Simulation summary

Q: What does GGA-PBEsol give for monoclinic Zr5CN4 (space group C2/m) (biaxially strained by +2% in the (001) plane)?
A: The lattice parameter along the a axis is 10.95 Å, the b-axis length is 3.303 Å, the c lattice constant is 7.880 Å, the density is 7.047 g/cm^3, the mean nearest-neighbor separation is 2.277 Å and the d_min(Zr–first shell) is 2.264 Å.

Task: estimate the GGA-PBE result for AgBiO2 (space group R-3m).
Answer: density 9.101 g/cm^3, mean nearest-neighbor separation 2.475 Å, lattice parameter along the a axis 3.603 Å, c lattice constant 16.98 Å and ⟨dNN⟩ (O site, 6-fold coordination) 2.519 Å

Task: estimate the r²SCAN result for Ba2LaSbO6 (space group R-3).
Answer: volume per atom 16.2 Å³/atom

Q: What does PBE+U give for Eu2NdNi13B2 (space group P6/mmm)?
A: The enthalpy of formation is -0.24 eV per atom.

Q: What does DFT-LDA give for Ag3AsS3 (space group C2/c)?
A: The conduction-band effective mass is 0.48 m0.

Q: What does MACE-MPA-0+D3(BJ) (machine-learned potential) give for hexagonal Rb3Cl2I (space group P-6m2)?
A: The enthalpy of formation is -1.99 eV per atom.

Q: What does PBE0+D3(BJ) give for Ta2O5 (space group Cmmm) (+2% uniaxial strain along [010], other dimensions held)?
A: The theoretical minimum direct band gap is 4.965 eV.
Experimentally, unstrained Ta2O5 (Amm2) has a band gap of 4.0 eV (powder, diffuse reflectance).

Task: estimate the WC result for cubic AuAg2In (space group Fm-3m).
Answer: volume per atom 18.0 Å³/atom

Q: What does GGA-PBEsol give for VCo2Sn (space group Fm-3m)?
A: The elastic tensor component C12 is 171.3 GPa, the elastic tensor component C44 is 104.4 GPa, the maximum atom-resolved spin moment is 1.017 Bohr magnetons, the Hill-averaged Poisson ratio is 0.341, the longitudinal wave velocity of the polycrystalline aggregate is 5.639 km s⁻¹ and the S-wave velocity of the polycrystalline material is 2.770 km s⁻¹.

Q: What does DFT-LDA give for ScInN2 (space group C2/m) (remark: doubtful)?
A: The directionally averaged hole effective mass (harmonic mean) is 0.588 m0.

Q: What does GGA-PBE give for orthorhombic MnFePtNi (space group Pmmm) (uniaxial [100] strain of -3%)?
A: The mean density of states in a window of roughly ±0.2 eV centred on EF is 1.057 states/eV per atom, the spin polarisation in the vicinity of the Fermi level is -50.71 %, the maximum atom-resolved spin moment is 3.394 Bohr magnetons, the strain energy is 4.197 meV per atom and the tension-positive uniaxial stress is -3.484 GPa.

Q: What does MACE-MPA-0 (machine-learned potential) give for MgGeO2 (space group Cmc21) (remark: doubtful: it relaxed to a cell whose proportions differ from the given one's by over 8%)?
A: The enthalpy of formation is -1.79 eV per atom.

Q: What does GGA-PBE give for cubic Pb4C3Ge (space group P-43m)?
A: The mean density of states in a window of roughly ±0.2 eV centred on EF is 0.204 states/eV per atom.

Q: What does GGA-PBEsol give for rock-salt ScSb (space group Fm-3m)?
A: The volume per atom is 24.4 Å³/atom.
Measurements on ScSb (Fm-3m) find a volume of 24.87 Å³/atom (diffraction).

Task: estimate the GGA-PBE result for tetragonal HfZr2SiO8 (space group P-4m2) (in the HfZr2TiO8 lattice) (remark: doubtful).
Answer: directionally averaged hole effective mass (harmonic mean) 2.132 m0

Q: What does DFT-LDA give for cubic ordered Mn3Al0.5Ga0.5C (space group Fm-3m) (ferromagnetic)?
A: The net magnetization is 0.91 μB per atom.